compound  symmetry  system  method  remark  result  experiment
AlMgN3Si  P21, monoclinic  -  HSEsol  -  volume 10 Å³/atom  -
As3Ga3InSb  Pm, monoclinic  -  SevenNet-0 (machine-learned potential)  -  energy of formation -0.3 eV/atom  -
Ca2Mg4Pd3Pt  Amm2  -  PBEsol  -  longitudinal speed of sound in a polycrystal 4.231 km/s; transverse speed of sound in a polycrystal 2.060 km/s; elastic Debye temperature 252.1 K  -
CaCuGa2Ni  I-4m2, tetragonal  -  SevenNet-l3i5 (machine-learned potential)  -  bulk modulus 72 GPa  -
N4RuTi2Zr  R3m, rhombohedral  -  PET-OMAD-S (machine-learned potential)  -  bulk modulus 260 GPa  -
Ca8GeP2Sn  I4/mmm, tetragonal  at a pressure of 2 GPa  r²SCAN  -  change in volume -4.342 %  -
AlB4Zr  Pmmm, orthorhombic  superlattice, 1/1 stacking  PBEsol  -  volume 9 Å³/atom  -
CoTa2  I4/mcm, tetragonal  (001) biaxial strain, ε = -3%  PBEsol  -  lowest optical phonon at the zone centre (negative if imaginary) 110.3 cm⁻¹  -
MgPbS2  P63mc, hexagonal  -  r2SCAN+rVV10  -  hole mass (harmonic mean over directions) 0.919 m_e  -
Al3InN3Sb  Pm, monoclinic  -  LDA  -  theoretical band gap 0.0 eV  -
AgSScSe  R3m, rhombohedral  -  r²SCAN  -  hole mass (harmonic mean over directions) 0.427 m_e  -
FLiO3Se  C2/m, monoclinic  -  rVV10  -  theoretical smallest direct gap 3.172 eV  -
NaGaTe2  P-3m1  -  HSE06  -  theoretical smallest direct gap 0.918 eV  -
wolframite-type MoNiO4  -  +2.4% [100] uniaxial strain, lateral dimensions fixed  r²SCAN  not the ground state  largest spin moment on one atom 1.664 μB; energy relative to the unstrained cell 4.408 meV/atom; uniaxial stress, positive in tension 5.523 GPa  unstrained MoNiO4 (C2/m): ordered moment = 1.45 μB (for Ni, 1.5 K, neutron powder diffraction)
NOV  I41md, tetragonal  -  PBEsol  -  hole mass (harmonic mean over directions) 0.346 m_e  -
ScSeTe  P1, triclinic  -  HSE03  -  volume 24 Å³/atom  -
Cd2MgSe4Zn  Pm, monoclinic  at a pressure of 1 GPa  r²SCAN  -  theoretical smallest direct gap 1.665 eV  -
Pd3Sn  Pmmn, orthorhombic  at the lattice parameters of Cu3Sn  r²SCAN  -  density of states within about 0.2 eV of the Fermi level 0.307 states/eV per atom  -
Be2Ta  P6/mmm, hexagonal  at the lattice parameters of Be2Zr  HSE06  -  density of states within about 0.2 eV of the Fermi level 0.305 states/eV per atom; mean Fermi velocity 6.231 10⁵ m/s  -
AsCa2ClS2Zn2  Imm2, orthorhombic  -  PBEsol  -  hole mass (harmonic mean over directions) 0.716 m_e  -
Cd3Hg2S6Zn  P3m1, trigonal  -  MS0  -  energy of formation -0.5 eV/atom  -
AsSnTe2Ti2  P-4m2, tetragonal  -  LDA  without LO-TO splitting  top optical phonon 266 cm-1  -
CsGaHg2Se4  I222, orthorhombic  -  HSE06  -  volume 34 Å³/atom  -
GeO8SrV2  P-3, trigonal  -  PBEsol  doubtful  mean electron mass 3.35 m_e  -